crystal & space group & case & functional & remark & result & experimental value \\
\hline
3R-MoSe$_2$ & - & -3% uniaxial deformation along [11$\bar{2}$0], cell otherwise fixed & r2SCAN+D3(BJ) & - & lowest optical phonon at the zone centre (negative if imaginary) 172.1 cm⁻¹ & - \\
KTlH2Br4 & I422 & - & DFT-PBEsol & - & volume 27 Å³ per atom & - \\
L12 NiPt$_3$ & Pm$\bar{3}$m & - & MACE-MPA-0 (machine-learned potential) & - & volume 15 Å³ per atom & - \\
BInLi$_2$S$_4$ & I$\bar{4}$ & - & optB86b-vdW & - & volume 19 Å³ per atom & - \\
ScAsSe & I4/mmm & - & hybrid DFT (HSE06) & - & bulk modulus 91 GPa & - \\
CoScZnZr & P4mm & +3% shear, axes [001] and [100] & PBEsol+DMFT & - & calculated band gap 0.0 eV & - \\
TlTeH & P-1 & - & rVV10 & - & lattice constant a 4.556 Å; lattice constant b 4.556 Å; lattice constant c 9.922 Å; density 6.185 g/cm³; mean distance to the nearest neighbour 2.221 Å; shortest distance from H to its first shell of neighbours 0.753 Å & - \\
L12 Au$_3$Cu & - & +1.2% shear, axes [110] and [001] & HISS & - & energy relative to the unstrained cell 0.098 meV/atom; shear stress 0.330 GPa & - \\
Ag$_2$BaTe$_2$ & I4/mmm & - & DFT-PBEsol & without LO-TO splitting & highest zone-center phonon 131 cm⁻¹ & - \\
CaO$_2$Zn & P3$_1$21 & - & DFT-PBEsol & - & bulk modulus 111 GPa & - \\
CaO$_4$Rb$_2$Th & P2/m & +3.6% equibiaxial strain in (010) & DFT-PBEsol & - & volume 19 Å³ per atom & - \\
Au$_4$KNaRb$_2$S$_2$Se$_2$ & Imm2 & - & DFT (r2SCAN) & - & formation energy -0.8 eV per atom & - \\
PbSSeSr & P4/mmm & - & MS0 & - & formation energy -1.4 eV per atom & - \\
rhombohedral Se & R-3 & at 2 GPa & vdW-DF3-opt2 & - & volume 24 Å³ per atom & Se (R-3) at ambient pressure: volume 27.51 Å³/atom (diffraction) \\
CNNbZr & P4/mmm & - & BEEF-vdW & - & volume 12 Å³ per atom & - \\
AsSiTi$_6$ & Pm$\bar{3}$ & - & PBEsol+DMFT & - & largest lasting moment of a d shell in the paramagnet 0.264 μB; largest instantaneous moment of a d shell 1.668 μB; mass enhancement of the quasiparticles 1.261 & - \\